Formula; Symmetry; Theory; Volume per atom [Å³ per atom]; experiment
CaAuZn; Pnma, #62; r2SCAN+rVV10; 20.7; -
Ba3SrSn3Si; Cm; GGA-PBEsol; 35.1; -
V2O5; P212121; r²SCAN; 13.3; V2O5 (Pmmn): volume 12.91 Å³/atom (diffraction)
CaSiBr; P3̄m1, #164; GGA-PBE; 28.5; -
Pd₃HgPbSe₂; R3̄m, #166; r²SCAN; 21.1; -
SnGeO₃; R3̄, #148; vdW-DF-cx; 14.8; -
Rb₂IrTlH₆; Fm3̄m, #225; r2SCAN+rVV10; 14.8; -
KAg₂SbS₄; I4̄2m, #121; r²SCAN; 25.4; volume 25.01 Å³/atom (diffraction)
PbBiAsTe; P4/mmm, #123; vdW-DF3-opt2; 30.6; -
MgTi2B2O2; R-3m; r2SCAN+rVV10; 9.1; -
skutterudite Sn₃Ir₂Se₃; -; r²SCAN; 22.9; -
HCN; Imm2; optB86b-vdW; 13.0; -